DFT results

[PBE0, of the electrons alone, at long wavelengths] K2Ga4O7 (C2221): birefringence = 0.031, refractive index = 1.687
[HSE06] Cd5SeS4 (R3m): calculated band gap = 1.68 eV
[Boltzmann equation in r²SCAN] Cu2O (Pn-3m): share of the lattice thermal conductivity that is tunnelling between modes at 300 K by the Boltzmann equation in r2SCAN = 5.74 %, ratio of the best direction's lattice thermal conductivity to the worst's at 300 K by the Boltzmann equation in r2SCAN = 1.00, lattice thermal conductivity in r2SCAN at 300 K in the worst direction = 3.86 W/(m K), mean width of the phonons, as a share of their frequency, at 300 K by the Boltzmann equation in r2SCAN = 3.46 %, mean lattice thermal conductivity at 300 K by the Boltzmann equation in r2SCAN = 3.86 W/(m K); vs lab value: thermal conductivity 0.0558 W/(cm K) (299.6 K, 99.96% pure, large single crystal)
[r2SCAN] BaCaZr2O6 (Imm2): volume = 14.0 Å³ per atom
[r2SCAN] Y2MoO6 (P2/c, No. 13), temperature: 300: lattice thermal conductivity along c at 300 K by the Boltzmann equation in r2SCAN = 3.64 W/(m K)
[r2SCAN] Cu2MgSnTe4 (I-42m, No. 121): volume = 30.0 Å³ per atom
[a calculation of effective masses (r²SCAN on HSE06's structure, without spin-orbit coupling)] wurtzite MgTe: density-of-states mass of the electrons = 0.20 mₑ, density-of-states mass of the holes = 2.05 mₑ, mean hole mass = 1.37 mₑ, electrons' least distance to the next band, among the states near their edge = 0.33 eV, electron mass in the lightest direction = 0.19 mₑ, electron mass in the heaviest direction = 0.21 mₑ
[r2SCAN] (110) LaCoGe3 surface (I4mm, No. 107), NM calculation: surface energy = 1.18 J/m²
[r2SCAN] ScCu2Al (Fm-3m), (331) surface: work function = 3.61 eV
[HSE06] KCoO2 (P63/mmc, No. 194): highest vibration at Γ, without the longitudinal shift, in HSE06 = 657 cm⁻¹, scattering efficiency of the strongest Raman line above 50 cm⁻¹ in HSE06 = 97.3 10⁻⁹ per cm and steradian, scattering efficiency of all the Raman lines above 50 cm⁻¹, longitudinal ones aside, in HSE06 = 189.4 10⁻⁹ per cm and steradian, share of the strongest Raman line in the spectrum's area, in HSE06 = 51 %
[anisotropic Eliashberg theory in r²SCAN] Sc5Ti3N8 (R-3m, No. 166): superconducting temperature by anisotropic Eliashberg theory in r2SCAN, with any correction for spin-orbit coupling = 0.7 K
[r²SCAN, quasi-harmonic to first order] CaRuRhSi2 (I-4m2): mean linear thermal expansion at 300 K by r2SCAN = 8.3 10⁻⁶/K, mean linear thermal expansion from 300 to 1000 K by r2SCAN = 9.0 10⁻⁶/K, mean Grüneisen parameter at 300 K by r2SCAN = 1.37, thermal pressure coefficient at 300 K by r2SCAN = 3.02 MPa/K, thermal expansion along a at 300 K by r2SCAN = 6.2 10⁻⁶/K, thermal expansion along b at 300 K by r2SCAN = 6.2 10⁻⁶/K
[HSE06+D3] Ga2S3 (R-3m, No. 166): magnetic moment = 0.00 μB per atom
[r2SCAN] In2TeSe4 (I4/m, No. 87): calculated Kane energy of the transition across the least direct gap = 1.85 eV
[r2SCAN] V2Mn3Al (P-3m1, No. 164): shear modulus = 85 GPa, Young's modulus = 197 GPa
[r2SCAN] (100) Zr3Zn2O surface (P4132, No. 213): surface energy = 1.75 J/m²
[HSE06] BaAl(BO3)F2 (P-62c, No. 190): calculated least direct gap = 8.40 eV; vs lab value: optical gap 7.52 eV (UV absorption edge)
[r²SCAN+rVV10] defect chalcopyrite CdGa2Te4: lattice thermal conductivity along a at 300 K by the Boltzmann equation in r2SCAN = 3.32 W/(m K), lattice thermal conductivity along b at 300 K by the Boltzmann equation in r2SCAN = 3.32 W/(m K), lattice thermal conductivity along c at 300 K by the Boltzmann equation in r2SCAN = 3.84 W/(m K), free path beyond which half of the heat is carried at 300 K by the Boltzmann equation in r2SCAN = 76.8 nm, mean lattice thermal conductivity with one isotope of each element at 300 K by the Boltzmann equation in r2SCAN = 3.55 W/(m K), share of the heat-carrying phonons' scattering that is by four-phonon collisions at 300 K by the Boltzmann equation in r2SCAN = 10.0 %
[r²SCAN+rVV10] Y4GaTe3 (P2/c, No. 13): width of the hyperbolic range of photon energy = 0.00 eV, chroma C* = 7, lightness L* = 65, redness a* = 0.00, yellowness b* = 7, least plasma energy over polarisations = 2.82 eV
[optB86b-vdW] YC (C2/m, No. 12): volume = 17.8 Å³ per atom
[Meep, on r²SCAN] V3W (Fm-3m): wire-grid extinction ratio at 365 nm = 43.9 dB, wire-grid transmittance at 365 nm = 62 %
[Boltzmann equation in r²SCAN] SrGaN (P4/nmm, No. 129) (remark: without scattering by electrons; metallic, and in good metals electrons carry most of the heat; the lattice part leaves out scattering by electrons, so may be too high): electronic thermal conductivity by Wiedemann Franz at 300 K (PBEsol) = 26.00 W/(m K), ratio of the best direction's lattice thermal conductivity to the worst's at 300 K by the Boltzmann equation in r2SCAN = 1.90, lattice thermal conductivity in its worst direction at 300 K by the Boltzmann equation in r2SCAN = 1.20 W/(m K), mean lattice thermal conductivity in r2SCAN at 300 K = 1.92 W/(m K)
[r²SCAN+rVV10] Al2CS (I-42d, No. 122): volume = 15.2 Å³ per atom
[r²SCAN+rVV10] La4GeP2 (I-42d, No. 122): magnetic moment = 0.00 μB per atom